formula; symmetry; system; method; remark; result; experiment
TiMoSi3C5; P3m1, no. 156; biaxially strained by +2% in the (0001) plane; r2SCAN meta-GGA; -; average volume per atom 11.7 Å³/atom; -
YIrInGa4; P4/mmm, no. 123; -; AM05+SOC; doubtful: it includes the strain energy of another functional's geometry; ΔEf -0.55 eV atom⁻¹; -
CdGaAsS; R3m, no. 160; -; PET-MAD-S 1.6 (machine-learned potential); -; "lowest optical phonon frequency at Γ (imaginary shown as negative) 51.58 cm^-1; average lattice thermal conductivity at 300 K 13.39 W/mK; κL (⊥ c, 300 K) 13.92 W/mK; c-axis lattice thermal conductivity at 300 K 12.33 W/mK; isotopically pure lattice thermal conductivity κ_pure at 300 K, averaged over x, y and z 13.83 W/mK"; -
Nb2Pd2LiAg; Amm2; on the lattice of Zr2Pd2LiAg; r2SCAN meta-GGA; without LO-TO splitting; ω_max(Γ) 402 cm^-1; -
Cd4HgS4Se; R3m, no. 160; -; DFT (PBEsol); -; electron band mass 0.06 m0; -
SiSn; Imm2, no. 44; -4.5% [001] uniaxial strain; HSE06 hybrid DFT; -; calculated lowest direct bandgap 0.197 eV; -
MgCd3Se3Te; P3m1, no. 156; -; HSE06 hybrid DFT; -; "calculated lowest direct bandgap 1.151 eV; hole effective mass mh* harmonically averaged over directions 0.337 m0"; -
LiTaIrAl; F-43m, no. 216; -; DFT-LDA; -; average volume per atom 13.9 Å³/atom; -
Al2LaCu; F-43m, no. 216; lattice fixed to that of Mg2LaCu; DFT (PBEsol); -; calculated bandgap energy 0.00 eV; -
ScAlN2; R3m, no. 160; pressurized to 4 GPa; DFT (PBEsol); doubtful: the result may have an error that comes from the set-up or the analysis; electron band mass 1.76 m0; -
Sr2SnO4; P21/m, no. 11; pressurized to 4 GPa; HSE06 hybrid DFT; -; calculated lowest direct bandgap 4.263 eV; Sr2SnO4 (Cmce) at ambient pressure: optical gap = 4.6 eV (roughly, at an unstated temperature, by optical absorption)
Ag3AuAl4; P4/mmm; -; DFT (PBEsol); -; N(E) within ~0.2 eV of EF 0.263 states/eV per atom; -
Pt7Al; Fm-3m, no. 225; -; DFT (PBEsol); doubtful; N(E) within ~0.2 eV of EF 1.079 states/eV per atom; -
Cs2KWF6; Fm-3m, no. 225; -; r2SCAN meta-GGA; -; ΔEf -2.59 eV atom⁻¹; -
WV3C4; Pmm2, no. 25; lattice fixed to that of WMo3C4; DFT (PBEsol); doubtful; "electron-phonon coupling constant λ 1.503; electronic mean free path at T = 300 K 0.844 nm"; -
MgAs3P; Pc, no. 7; -; DFT (PBEsol); -; "VRH shear modulus G 28.17 GPa; Young's modulus E in the Hill approximation 71.30 GPa; Γ-point frequency of the computational cell's topmost phonon branch 372.9 cm^-1; enthalpy of mixing ΔH_mix from the P21/c end members MgP4 and MgAs4 19.80 meV per atom; ν_VRH 0.266; longitudinal sound velocity vl (polycrystalline) 4.577 km/s"; -
D019 MoIr3; -; -; HSE06 hybrid DFT; -; N(E) within ~0.2 eV of EF 0.421 states/eV per atom; -
CaMg2Se3; Immm, no. 71; -; GW (G0W0@r2SCAN); -; calculated lowest direct bandgap 3.728 eV; -
Sc2NiGa; P4/mmm, no. 123; -; PBEsol+DMFT; -; "maximum dynamically screened moment of a d shell in the paramagnetic state 0.098 Bohr magnetons; highest instantaneous on-site magnetic moment of the d electrons 1.033 Bohr magnetons; quasiparticle mass enhancement factor m*/mb 1.137"; -
C54 TiSi2; Fddd, no. 70; +2.4% [100] uniaxial strain, lateral dimensions fixed; r2SCAN meta-GGA; -; "N(E) within ~0.2 eV of EF 0.344 states/eV per atom; E_strain 8.074 meV per atom; uniaxial stress σ (positive in tension) 7.331 GPa"; -
3R-WS2; R3m; +3.6% uniaxial strain along [11-20]; rev-vdW-DF2; -; "cell length a 3.183 Å; cell length c 18.38 Å; mass per unit volume 7.499 g/cm³; average distance from each atom to its closest neighbor 2.407 Å; shortest W–neighbor distance in the first coordination shell 2.407 Å; d_max from W to its first coordination shell 2.437 Å"; unstrained WS2 (3R, R3m): a = 3.16, c = 18.45 Å, density = 7.73 g/cm³
Mg5CdZn4Sn2; I4/mmm, no. 139; biaxially strained by +1.6% in the (001) plane; r2SCAN meta-GGA; -; N(E) within ~0.4 eV of EF 0.329 states/eV per atom; -
HgMg3Se4; P-43m, no. 215; -; DFT-LDA; -; electron band mass 0.12 m0; -
CdZn2S2Se; Imm2, no. 44; -; PBEsol+U; -; calculated lowest direct bandgap 1.430 eV; -
InGa2BSb4; R3m, no. 160; -; DFT-LDA; -; ΔEf 0.16 eV atom⁻¹; -
In2AlAsSb2; I-4m2; +3% biaxial strain in the (001) plane; DFT (PBEsol); without LO-TO splitting; ω_max(Γ) 300 cm^-1; -
CsCd2GaSe4; I-42m, no. 121; -; r2SCAN meta-GGA; doubtful; mean long-wavelength refractive index 2.637; -
RuGe2; C2/m, no. 12; pressurized to 20 GPa; r2SCAN meta-GGA; doubtful: the average over energy may be far from the value at the Fermi level itself, and can even change the other way; N(E) within ~0.2 eV of EF 0.157 states/eV per atom; -
LaPdMnGe2; I-4m2; +1% biaxial strain in the (110) plane; DFT (PBEsol); -; total magnetic moment per atom 0.74 μB per atom; -
HfTiAl4; F-43m; -; PET-MAD-S 1.6 (machine-learned potential); -; bulk modulus B 110 GPa; -
TiMoHfC3; P3m1, no. 156; -; HSE06 hybrid DFT; -; ΔEf -0.13 eV atom⁻¹; -
EuMg2Au; Cmcm, no. 63; -; HSE06 hybrid DFT; without LO-TO splitting; ω_max(Γ) 227 cm^-1; -